First-principles data

With GGA-PBEsol, we obtain for Rb2AuCuO2 in C2/m (remark: without LO-TO splitting) an ω_max(Γ) of 607 1/cm. With MACE-MPA-0 (machine-learned potential), we obtain for H2ZnSiO4 in Pm (remark: without LO-TO splitting) an ω_max(Γ) of 2713 1/cm. With GGA-PBE, we obtain for VWC2 in P-6m2 (remark: without LO-TO splitting) an ω_max(Γ) of 739 1/cm. With PET-OMAD-S (machine-learned potential), we obtain for Pb4SnSe5 in I4/mmm (remark: without LO-TO splitting) an ω_max(Γ) of 135 1/cm. In experiments on Pb0.8Sn0.2Se (alloy, Fm-3m), the highest zone-centre phonon is 49 cm⁻¹ (film, 300 K, infrared reflectance). Calculations on MoSeS in P-3m1 (ε_biax = +3.6% in the (0001) plane) with PBE+D3(BJ) (remark: without LO-TO splitting) yield an ω_max(Γ) of 425 1/cm. Experiment gives MoSeS (P3m1) a highest zone-centre phonon of 442 cm⁻¹ (film, 1 layer, 10 K, Raman). Calculations on K2PtSi2 in P-3m1 with PET-MAD-S 1.6 (machine-learned potential) (remark: without LO-TO splitting) yield an ω_max(Γ) of 664 1/cm. With LDA, we obtain for AlPO4 in I-4 (-2.25% biaxial strain in the (001) plane, other dimensions held) (remark: without LO-TO splitting) an ω_max(Γ) of 1087 1/cm. With GGA-PBEsol, we obtain for InGaN2 in P3m1 (+2% biaxial (10-10) strain at constant perpendicular cell length) (remark: without LO-TO splitting) an ω_max(Γ) of 607 1/cm. With PET-OMat-S (machine-learned potential), we obtain for YPt3B in R-3m (remark: without LO-TO splitting) an ω_max(Γ) of 431 1/cm. Calculations on Li3N in P6/mmm (+1% biaxial strain in the (0001) plane) with r²SCAN (remark: without LO-TO splitting) yield an ω_max(Γ) of 685 1/cm. With MACE-MPA-0 (machine-learned potential), we obtain for NbW3Si8 in C2/m (remark: without LO-TO splitting) an ω_max(Γ) of 398 1/cm. With SevenNet-l3i5 (machine-learned potential), we obtain for NbN in Fm-3m (in the unit cell of HfN) (remark: without LO-TO splitting) an ω_max(Γ) of 358 1/cm. With GGA-PBEsol, we obtain for SnSi5 in I-4m2 (remark: without LO-TO splitting) an ω_max(Γ) of 475 1/cm. With PBE+D3, we obtain for Cd2SSe in R3m (+1.5% biaxial strain in the (0001) plane) (remark: without LO-TO splitting) an ω_max(Γ) of 255 1/cm. With PET-OMAD-S (machine-learned potential), we obtain for PbGe4Se3Te2 in R3m (remark: without LO-TO splitting) an ω_max(Γ) of 180 1/cm. Calculations on gamma-HAlO2 in Cmc21 (ε_biax = +0.8% in the (010) plane) with PBE+D3(BJ) (remark: without LO-TO splitting) yield an ω_max(Γ) of 3071 1/cm. Experiment gives unstrained HAlO2 (boehmite, orthorhombic, Cmc21) a highest zone-centre phonon of 3290 cm⁻¹ (powder, 300 K, FTIR). With GGA-PBE, we obtain for MoRu2Co in P4/mmm (remark: without LO-TO splitting) an ω_max(Γ) of 193 1/cm. With GGA-PBE, we obtain for 4H-ZnS (remark: without LO-TO splitting) an ω_max(Γ) of 327 1/cm. In the lab, ZnS (F-43m) shows a highest zone-centre phonon of 277.5 cm⁻¹ (16 K, Raman scattering). Calculations on Hf2Pd in I4/mmm with GGA-PBEsol (remark: without LO-TO splitting) yield an ω_max(Γ) of 175 1/cm. Calculations on InTlTe in Pnma (in the unit cell of AgTlTe) with PET-MAD-S 1.6 (machine-learned potential) (remark: without LO-TO splitting) yield an ω_max(Γ) of 162 1/cm. Calculations on PbAs2O2Te2 in R-3m with rVV10 (remark: without LO-TO splitting) yield an ω_max(Γ) of 326 1/cm. Calculations on InNaO in P4222 with MACE-MPA-0 (machine-learned potential) (remark: without LO-TO splitting) yield an ω_max(Γ) of 405 1/cm. With PET-OMat-S (machine-learned potential), we obtain for ZrMo3N4 in C2/m (remark: without LO-TO splitting) an ω_max(Γ) of 612 1/cm. Calculations on HfTiO4 in I-4m2 (+0.75% shear strain between [110] and [001]) with GGA-PBE (remark: doubtful: the cells may differ in a second way, such as a distortion that only some of them made, so their differences needn't come from the stated change; without LO-TO splitting) yield an ω_max(Γ) of 667 1/cm. With PBEsol+D3, we obtain for Cu2GaAlO4 in P-3m1 (remark: without LO-TO splitting) an ω_max(Γ) of 789 1/cm. With r²SCAN, we obtain for PdSi in F-43m (pressurized to 12 GPa) (remark: without LO-TO splitting) an ω_max(Γ) of 391 1/cm. With PET-MAD-S 1.6 (machine-learned potential), we obtain for a sheet of BiSbSeTe2 (remark: without LO-TO splitting) an ω_max(Γ) of 192 1/cm. Calculations on HfVW in Imma with SevenNet-0 (machine-learned potential) (remark: without LO-TO splitting) yield an ω_max(Γ) of 150 1/cm. Calculations on As5P3O12 in P1 with SevenNet-0+D3(BJ) (machine-learned potential) (remark: doubtful: it relaxed to a cell whose proportions differ from the given one's by over 8%; without LO-TO splitting) yield an ω_max(Γ) of 801 1/cm. Calculations on half-Heusler YPdBi in F-43m with GGA-PBEsol (remark: without LO-TO splitting) yield an ω_max(Γ) of 164 1/cm. With GGA-PBEsol, we obtain for ScLi2 in I4/mmm (remark: without LO-TO splitting) an ω_max(Γ) of 375 1/cm. With SevenNet-0 (machine-learned potential), we obtain for Ta5HfC3Si3 in Cm (remark: without LO-TO splitting) an ω_max(Γ) of 630 1/cm.